Compound	Space group	Case	Theory	Remark	Result	measured
Al2TaZr3C2	P3m1, no. 156	+1.5% strain along [0001], no Poisson relaxation	r2SCAN	-	density of states within about 0.2 eV of the Fermi level 0.340 states/eV per atom; energy relative to the unstrained cell 2.759 meV/atom; uniaxial stress, positive in tension 3.620 GPa	-
TaNbC	P2/m	-0.5% biaxial strain in the (001) plane	PBEsol	-	density of states within about 0.2 eV of the Fermi level 0.321 states/eV per atom; energy relative to the unstrained cell 1.258 meV/atom; mean in-plane stress, positive in tension -2.482 GPa	-
NbZrBaNaO6	F-43m, no. 216	-	SevenNet-0 (machine-learned potential)	without LO-TO splitting	top optical phonon 823 cm-1	-
body-centered tetragonal zinc oxide	-	-	PBE+D3(BJ)	-	volume 13 Å³/atom	ZnO (P63mc): volume = 11.90 Å³/atom (293 K, diffraction)
magnesium hydride	Imma, no. 74	initial symmetry C2/m	PBE	-	volume 17 Å³/atom	MgH2 (P42/mnm): volume = 10.27 Å³/atom (diffraction)
SnZrBa2O6	P4/mmm, no. 123	-	PBE	-	mean electron mass 0.39 m_e	-
AlGa2As3	C2221, no. 20	-	PBE+D3(BJ)	-	hole mass (harmonic mean over directions) 0.128 m_e; energy relative to the I-4m2 order 0.560 meV/atom	-
CrWTe4	P-6m2, no. 187	-	rev-vdW-DF2	-	energy of formation 0.0 eV/atom	-